Measurements on GaN (P63mc) find a band gap of 3.5 eV (wurtzite). hybrid DFT (HSE06) gives wurtzite GaN in P63mc a calculated smallest direct gap of 3.247 eV.
hybrid DFT (HSE06) predicts that GaAlB2P4 in Amm2 (-3% biaxial strain in the (001) plane, other dimensions held) has a calculated smallest direct gap of 1.349 eV, an energy relative to the unstrained cell of 25.70 meV/atom and a mean in-plane stress, positive in tension of -9.295 GPa.
hybrid DFT (HSE06) gives Ag8SF6 in R-3 a calculated smallest direct gap of 1.308 eV.
RS-DDH gives CaCd2Zn2Te5 in R3m (+1.5% [0001] uniaxial strain) a calculated smallest direct gap of 1.576 eV.
In experiments on PtS (P42/mmc), the optical gap is 0.8 eV (300 K, direct). HSEsol gives cooperite (platinum(II) sulfide) a calculated smallest direct gap of 1.784 eV.
hybrid DFT (HSE06) predicts that Zn2STe in P3m1 (+3% uniaxial strain along [0001], other dimensions held) has a calculated smallest direct gap of 1.073 eV.
DD-RSH-CAM predicts that Rb2PdF2Br2 in Pmm2 (using the Rb2PdF2Cl2 cell parameters) has a calculated smallest direct gap of 5.116 eV.
HISS predicts that In2BiSbTe4 in P2/m has a calculated smallest direct gap of 0.197 eV.